* Li3Pb (Fm-3m), on the lattice of Li3Ge: PBEsol (remark: without LO-TO splitting) highest Γ-point phonon frequency 434 cm-1
* zinc germanium nitride (ZnGeN<sub>2</sub>) (R3m): PET-OMAD-S (machine-learned potential) (remark: without LO-TO splitting) highest Γ-point phonon frequency 762 cm-1; vs experiment: ZnGeN2 (Pna21): highest zone-centre phonon = 785.9 cm⁻¹ (single crystal, polarized micro-Raman)
* lutetium tantalate (LuTaO<sub>4</sub>) (P-4m2), at 6 GPa: PET-OMat-S (machine-learned potential) (remark: without LO-TO splitting) highest Γ-point phonon frequency 684 cm-1
* CdGeP2 (P-4m2), at 2 GPa: MACE-MPA-0 (machine-learned potential) (remark: without LO-TO splitting) highest Γ-point phonon frequency 332 cm-1
* ordered Si<sub>0.5</sub>Ge<sub>0.5</sub> (P6<sub>3</sub>/mmc): LDA (remark: without LO-TO splitting) highest Γ-point phonon frequency 475 cm-1; vs experiment: Si0.5Ge0.5 (diamond-type random alloy, Fd-3m): highest zone-centre phonon = 490 cm⁻¹ (film, 300 K, Raman scattering)
* ScZnInO<sub>4</sub> (R3m): PBEsol (remark: without LO-TO splitting) highest Γ-point phonon frequency 622 cm-1
* ordered Ga<sub>0.4</sub>Al<sub>0.6</sub>P (I-4m2), at 1.5 GPa: PBE (remark: without LO-TO splitting) highest Γ-point phonon frequency 467 cm-1
* Ag<sub>3</sub>Cu<sub>3</sub>Sn<sub>2</sub> (R3m): SevenNet-l3i5 (machine-learned potential) (remark: without LO-TO splitting) highest Γ-point phonon frequency 149 cm-1
* ordered Ta<sub>0.375</sub>Nb<sub>0.625</sub>C (P3m1): PET-OMat-S (machine-learned potential) (remark: without LO-TO splitting) highest Γ-point phonon frequency 658 cm-1
* ordered Sn<sub>0.5</sub>Ge<sub>0.25</sub>Si<sub>0.25</sub>O<sub>2</sub> (Pmmm): rigid-ion Morse (force field) (remark: without LO-TO splitting) highest Γ-point phonon frequency 964 cm-1
* ordered In<sub>0.75</sub>Al<sub>0.25</sub>P<sub>0.25</sub>As<sub>0.75</sub> (P3m1): PET-MAD-S 1.6 (machine-learned potential) (remark: without LO-TO splitting) highest Γ-point phonon frequency 414 cm-1
* MoS2, sheet, -1% uniaxial strain along a shortest lattice vector: REBO (force field) (remark: without LO-TO splitting) highest Γ-point phonon frequency 503 cm-1
* ordered Mo<sub>0.5</sub>W<sub>0.5</sub>S<sub>2</sub>, 2D form, +1.5% biaxial strain in its plane: PBEsol (remark: without LO-TO splitting) highest Γ-point phonon frequency 453 cm-1
* ordered Hg<sub>0.5</sub>Cd<sub>0.5</sub>BaO<sub>2</sub> (P4/mmm): SevenNet-l3i5 (machine-learned potential) (remark: without LO-TO splitting) highest Γ-point phonon frequency 576 cm-1
* Ca<sub>2</sub>P (R-3m): vdW-DF-cx (remark: without LO-TO splitting) highest Γ-point phonon frequency 257 cm-1
* In2Al3P2As3 (R3m): MACE-MPA-0+D3(BJ) (machine-learned potential) (remark: without LO-TO splitting) highest Γ-point phonon frequency 421 cm-1
* germanium carbide (GeC) (P3m1), -4.5% biaxial strain in the (0001) plane: GFN1-xTB (tight binding) (remark: without LO-TO splitting) highest Γ-point phonon frequency 718 cm-1
* cuprite (cuprous oxide), +4.5% biaxial strain in the (001) plane: PET-OMAD-S+D3(BJ) (machine-learned potential) (remark: without LO-TO splitting) highest Γ-point phonon frequency 693 cm-1; vs experiment: unstrained Cu2O (cuprite, Pn-3m): highest zone-centre phonon = 605 cm⁻¹ (single crystal, infrared reflectance with Kramers-Kronig transformation)
* SnPbHf<sub>2</sub>O<sub>6</sub> (Amm2): LDA (remark: without LO-TO splitting) highest Γ-point phonon frequency 774 cm-1
* TlGeBrI<sub>2</sub> (Cm): MACE-MPA-0 (machine-learned potential) (remark: without LO-TO splitting) highest Γ-point phonon frequency 151 cm-1
* 1T-tantalum diselenide: rev-vdW-DF2 (remark: without LO-TO splitting) highest Γ-point phonon frequency 259 cm-1
* CaMgAsI (Pmm2), +1% biaxial strain in the (001) plane: PET-OMat-S+D3(BJ) (machine-learned potential) (remark: without LO-TO splitting) highest Γ-point phonon frequency 336 cm-1
* ordered CdSe<sub>0.5</sub>Te<sub>0.5</sub> (P3m1): PET-OMat-S (machine-learned potential) (remark: without LO-TO splitting) highest Γ-point phonon frequency 162 cm-1
* Ge<sub>2</sub>Bi<sub>2</sub>Te<sub>5</sub> (Cm): PET-OMat-S (machine-learned potential) (remark: without LO-TO splitting) highest Γ-point phonon frequency 167 cm-1
* diamond cubic tin: PBEsol (remark: without LO-TO splitting) highest Γ-point phonon frequency 183 cm-1; vs experiment: Sn (diamond cubic (alpha-Sn), Fd-3m): highest zone-centre phonon = 198 cm⁻¹ (film, 300 K, Raman spectroscopy)
* Mn<sub>6</sub>IrNiN<sub>2</sub> (P4/mmm): MACE-MPA-0 (machine-learned potential) (remark: without LO-TO splitting) highest Γ-point phonon frequency 622 cm-1
* cubic perovskite cesium magnesium fluoride: PBEsol (remark: without LO-TO splitting) highest Γ-point phonon frequency 305 cm-1
* WMoTe4, sheet, -0.8% biaxial strain in its plane: r2SCAN (remark: without LO-TO splitting) highest Γ-point phonon frequency 286 cm-1
* B<sub>2</sub>NP (P3m1): PBEsol (remark: without LO-TO splitting) highest Γ-point phonon frequency 970 cm-1
* ordered GaP<sub>0.75</sub>As<sub>0.25</sub> (Amm2), +2.25% uniaxial strain along [100]: PBEsol (remark: without LO-TO splitting) highest Γ-point phonon frequency 354 cm-1
* fluorite-type cobalt disilicide, +2% biaxial strain in the (001) plane, other dimensions held: SevenNet-l3i5 (machine-learned potential) (remark: without LO-TO splitting) highest Γ-point phonon frequency 284 cm-1
* rock-salt SrO (Fm-3m): rigid-ion Morse (force field) (remark: without LO-TO splitting) highest Γ-point phonon frequency 298 cm-1; vs experiment: highest zone-centre phonon = 227 cm⁻¹ (infrared dielectric response)